When Rb2AgVS4 [Fddd] (on the r2SCAN+rVV10 structure) is calculated with r²SCAN0, the theoretical E_gap is 3.25 eV.

When rock-salt VO [Fm-3m] is calculated with HSE06+D3, the theoretical E_gap is 3.29 eV.

We ran LC-ωPBE on NaBaP3O9 [P212121] (on the r2SCAN structure) and found that its theoretical E_gap is 13.24 eV.

In experiments on CdIn2Te4 (I-4), the band gap is 1.2 eV (295 K, photocurrent spectroscopy). We ran HLE17 on defect chalcopyrite CdIn2Te4 [I-4] (on the r2SCAN+rVV10 structure) and found that its theoretical E_gap is 1.33 eV.

In the lab, LaPO4 (P21/c) shows a band gap of 8.7 eV. When monazite LaPO4 (on the r2SCAN structure) is calculated with r²SCAN0, the theoretical E_gap is 8.69 eV.

We ran AM05 on cubic CsPbCl3 and found that its theoretical E_gap is 2.06 eV.

Experimentally, Ni2Mo3O8 (P63mc) has a band gap of 1.7 eV (polar hexagonal A2Mo3O8 (kamiokite type), single crystal, optical transmittance). We ran HSE on Ni2Mo3O8 [P63mc] (on the r2SCAN+U structure) and found that its theoretical E_gap is 2.77 eV.

We ran HISS on Cs2SnI6 [Fm-3m] (on the r2SCAN+rVV10 structure) and found that its theoretical E_gap is 1.02 eV.

We ran an optimally tuned hybrid with spin-orbit coupling on zinc-blende BSb (on the r2SCAN structure) and found that its theoretical E_gap is 1.14 eV.

Experiment gives MnS2 (Pa-3) a band gap of 2.0 eV (approximate value quoted from Zhou et al.). We ran r²SCAN0 on hauerite (MnS2) [Pa-3] and found that its theoretical E_gap is 3.44 eV.

When K2Sn2S5 (C2/c) is measured, the band gap is 2.36 eV (monoclinic). When K2Sn2S5 [C2/c] (on the r2SCAN+rVV10 structure) is calculated with HISS, the theoretical E_gap is 2.81 eV.

When MoSe2 (P63/mmc) is measured, the band gap is 1.1 eV (indirect). When 2H-MoSe2 [P63/mmc] (on the r2SCAN+rVV10 structure) is calculated with G0W0@PBE, the theoretical E_gap is 1.19 eV.

When WTe2 (1T' monolayer, Pmn21) is measured, the band gap is 0.06 eV (monolayer, film, doped, ARPES). When orthorhombic WTe2 is calculated with r²SCAN0, the theoretical E_gap is 0.00 eV.

We ran an optimally tuned hybrid with spin-orbit coupling on Rb5Li6B11O22 [C2] (on the r2SCAN structure) and found that its theoretical E_gap is 8.32 eV.

Measurements on RbSb (P212121) find a band gap of 0.88 eV. We ran CAM-B3LYP on RbSb [P212121] (on the r2SCAN+rVV10 structure) and found that its theoretical E_gap is 3.49 eV.

When Bi3(TeO6)(BO3) [P63] is calculated with r²SCAN+D3, the theoretical E_gap is 3.33 eV.

In the lab, KBr (Fm-3m) shows a band gap of 7.6 eV. We ran LDA on rock-salt KBr [Fm-3m] and found that its theoretical E_gap is 4.32 eV.

As measured, NaInO2 (R-3m) has a band gap of 3.9 eV (powder). When NaInO2 [R-3m] (on the r2SCAN structure) is calculated with PBE0, the theoretical E_gap is 4.30 eV.

Experiment gives LiCl (Fm-3m) a band gap of 9.33 eV. We ran r²SCANh on rock-salt LiCl [Fm-3m] and found that its theoretical E_gap is 8.01 eV.

Experiment gives TlAgTe2 (phase not stated) a band gap of 0.6 eV. We ran TASK on TlAgTe2 [I-4m2] (on the r2SCAN+rVV10 structure) and found that its theoretical E_gap is 0.00 eV.

In the lab, ZnSnAs2 (I-42d) shows a band gap of 0.7 eV (polycrystal, thermal gap from Arrhenius slope of high-temperature conductivity). We ran vdW-DF2 on chalcopyrite ZnSnAs2 [I-42d] and found that its theoretical E_gap is 0.00 eV.

When IrS2 (Pnma) is measured, the optical gap is 0.9 eV (298 K). We ran HISS on IrS2 [Pnma] (on the r2SCAN structure) and found that its theoretical E_gap is 1.35 eV.

We ran revTPSS on Ba2In2Se5 [Pbca] and found that its theoretical E_gap is 1.60 eV.

In experiments on CdGeP2 (I-42d), the band gap is 1.8 eV. We ran GGA-PBEsol on chalcopyrite CdGeP2 [I-42d] and found that its theoretical E_gap is 0.82 eV.

Experimentally, GaF3 (R-3c) has a band gap of 9.8 eV. When alpha-GaF3 (on the r2SCAN structure) is calculated with G0W0@PBE, the theoretical E_gap is 9.63 eV.

We ran GGA-PBEsol on monticellite (CaMgSiO4) and found that its theoretical E_gap is 4.68 eV.

When zircon-type GdVO4 is calculated with r²SCAN0, the theoretical E_gap is 5.72 eV.

Measurements on Li2B4O7 (I41cd) find an optical gap of 7.3 eV (absorption edge). We ran PBE0 on Li2B4O7 [I41cd] and found that its theoretical E_gap is 8.27 eV.

When orthorhombic CaBr2 is calculated with HSE06+D3, the theoretical E_gap is 5.87 eV.

We ran G0W0@PBE on yellow-phase CsPbI3 (on the r2SCAN+rVV10 structure) and found that its theoretical E_gap is 3.75 eV.

In the lab, Cs2CdSn3Se8 (P212121) shows a band gap of 2.16 eV (orthorhombic). We ran HSE06+D3 on Cs2CdSn3Se8 [P212121] and found that its theoretical E_gap is 1.97 eV.

In the lab, SbSBr (Pnma) shows a band gap of 2.2 eV. We ran GLLB-SC on SbSBr [Pnma] (on the r2SCAN+rVV10 structure) and found that its theoretical E_gap is 2.86 eV.